Computed values

Hg in No. 191 by r²SCAN+rVV10 -> volume 25 Å³/atom [observed: Hg (P21/c): volume = 45.13 Å³/atom (diffraction)]
CuIrO2 in No. 166 by r2SCAN meta-GGA -> volume 12 Å³/atom
Cu4Mn13Al11Te32 in No. 156 by r²SCAN+rVV10 -> volume 29 Å³/atom
BaHgS2 in No. 12 by DFT (PBEsol) -> volume 30 Å³/atom [observed: BaHgS2 (Pmc21): volume = 27.86 Å³/atom (296 K, diffraction)]
NaNiF3 in No. 63 by r2SCAN meta-GGA -> volume 11 Å³/atom [observed: volume = 11.26 Å³/atom (293 K, diffraction)]
Ge2TeSe in No. 166 by HSE06 hybrid DFT -> volume 24 Å³/atom
Sc9Ti4N14 in No. 2 by r2SCAN meta-GGA -> volume 11 Å³/atom
PbBi2Te4 in R-3m by HSE06+D3 -> volume 33 Å³/atom